Computed values

α-manganese sulfate; revTPSS; volume 12 A^3/atom; vs measured: volume 12.09 Å³/atom (diffraction)
A15 V3Ir (Pm-3n); HSEsol; volume 13 A^3/atom; vs measured: volume 13.70 Å³/atom (diffraction)
Ba(IO₃)₂·H₂O (C2/c); r²SCAN; volume 15 A^3/atom; vs measured: volume 14.91 Å³/atom (diffraction)
AsI₃ (arsenic triiodide) (R3̄); optB88-vdW (remark: it relaxed far from the starting structure); volume 38 A^3/atom; vs measured: volume 40.19 Å³/atom (diffraction)
siderite (iron carbonate) (R3̄c); PBE+D3 (remark: D3 may have made this false); volume 10 A^3/atom; vs measured: volume 9.75 Å³/atom (diffraction)
D03 triiron aluminide; r2SCAN+rVV10; volume 12 A^3/atom
MnSn₂ (manganese distannide) (I4/mcm); vdW-DF2; volume 24 A^3/atom; vs measured: volume 19.94 Å³/atom (157 K, diffraction)
klockmannite copper(II) selenide; PBE; volume 21 A^3/atom; vs measured: volume 19.31 Å³/atom (diffraction)
Ca1 Cu1 O7 P2 (P2₁/c); B3LYP; volume 12 A^3/atom; vs measured: volume 11.77 Å³/atom (diffraction)
hexagonal FeGe (P6/mmm); PBE0; volume 16 A^3/atom; vs measured: FeGe (P213): volume 12.89 Å³/atom (diffraction)
B1 iron(II) oxide; PBE+D3; volume 10 A^3/atom; vs measured: volume 10.12 Å³/atom (298 K, diffraction)
epsilon-tellurium tetraiodide; r²SCAN; volume 46 A^3/atom
Rb₂CO₃ (rubidium carbonate) (P2₁/c); MACE-MPA-0 (a learned potential that was trained on PBE), at its own relaxed structure and not DFT's; volume 19 A^3/atom; vs measured: volume 17.98 Å³/atom (diffraction)
Cd2SnO4 (Pbam); PBE; volume 13 A^3/atom; vs measured: volume 12.51 Å³/atom (diffraction)
h-yttrium manganite (P6₃cm); PBE; volume 13 A^3/atom; vs measured: volume 12.37 Å³/atom (180 K, diffraction)
Cu6 La4 Mn1 S10 (P1̄); r2SCANh; volume 19 A^3/atom; vs measured: volume 19.36 Å³/atom (diffraction)
CdSb (cadmium antimonide) (Pbca); AM05; volume 29 A^3/atom; vs measured: volume 28.46 Å³/atom (diffraction)
LaV2Al20 (Fd-3m); AM05; volume 16 A^3/atom; vs measured: volume 16.99 Å³/atom (diffraction)
Ba3 Se7 Th1 (Imm2); vdW-DF-cx; volume 31 A^3/atom
Heusler Pd₂HfAl (Fm3̄m); B3LYP; volume 17 A^3/atom
TbMnO3 (Pnma); rVV10; volume 12 A^3/atom; vs measured: volume 11.43 Å³/atom (diffraction)
layered perovskite strontium pyroniobate (Cmc2₁); r2SCAN0; volume 14 A^3/atom; vs measured: volume 13.58 Å³/atom (diffraction)
trigonal antimony triiodide; vdW-DF-cx; volume 40 A^3/atom; vs measured: volume 42.20 Å³/atom (diffraction)
Au2 Ho1 (I4/mmm); r2SCAN0; volume 20 A^3/atom; vs measured: volume 20.15 Å³/atom (diffraction)
Tb₃Fe₅O₁₂ (terbium iron garnet) (Ia3̄d); r2SCAN+rVV10; volume 12 A^3/atom; vs measured: volume 12.02 Å³/atom (diffraction)
Nb2 O15 Pb2 Se4 (C2/c); revTPSS; volume 16 A^3/atom; vs measured: volume 15.45 Å³/atom (293 K, diffraction)
body-centered cubic sodium; optB88-vdW; volume 36 A^3/atom; vs measured: volume 37.71 Å³/atom (5 K, diffraction)
Ga2 Ge1 S6 Sn1 (Fdd2); PBE0; volume 25 A^3/atom; vs measured: volume 23.79 Å³/atom (298 K, diffraction)
tephroite (manganese orthosilicate); SCAN; volume 11 A^3/atom; vs measured: volume 11.61 Å³/atom (diffraction)
CeTe3 (Cmcm); PBE; volume 33 A^3/atom; vs measured: CeTe3 (Ama2): volume 31.13 Å³/atom (diffraction)
Cd2 Sb2 Sr1 (P3̄m1); r2SCAN+D3; volume 30 A^3/atom; vs measured: volume 30.04 Å³/atom (diffraction)
CoB (cobalt monoboride) (Pnma); PBEsol; volume 8 A^3/atom; vs measured: volume 7.86 Å³/atom (diffraction)